DFT results

| Formula | Symmetry | Case | Functional | Remark | Result | experiment |
|---|---|---|---|---|---|---|
| trigonal Au3CuBi2In2Sn | P3m1 | - | PBE+D3(BJ) | - | formation energy -0.02 eV per atom | - |
| orthorhombic MgZn3O4 | Amm2 | - | PBEsol | - | calculated maximum gap around the Fermi energy 1.220 eV; calculated ε(lowest unoccupied) − ε(highest occupied) 1.220 eV | MgZn3O4 (alloy, P63mc): band gap 3.83 eV (film, optical absorption) |
| face-centered cubic lithium metal | - | - | r2SCAN+rVV10 | - | cell volume per atom 20.9 A^3/atom | volume 21.35 Å³/atom (diffraction) |
| hexagonal ScCu2N2I | P-6m2 | neutral vacancy on the scandium sublattice, vs. pure elements, 24 atoms/cell | PBEsol | doubtful: a reported test of magnetic order or of stability may not show what is said of it | E_form 4.55 eV | - |
| wurtzite gallium phosphide(10-10) slab | P6_3mc | 6.7-Å-thick slab | PBE+D3(BJ) | - | valence band maximum below the vacuum level 5.33 eV | GaP (F-43m): ionisation energy 5.86 eV |
| double perovskite NaBa2ReO6 | - | - | PBEsol | - | static dielectric constant 24.3 | - |
| cubic Li3Ag | Fm-3m | - | WC | doubtful: it includes the strain energy of another functional's geometry | enthalpy of mixing ΔH_mix with respect to pure Im-3m lithium and Im-3m silver -144.5 meV/atom | - |
| WMo3S8 | Imm2 | Fe substituting for Mo (site 1 of 2), 1 in 6 | rev-vdW-DF2 | - | net spin magnetisation per cell 2.002 Bohr magnetons; largest local magnetic moment (spin contribution) 1.699 Bohr magnetons | - |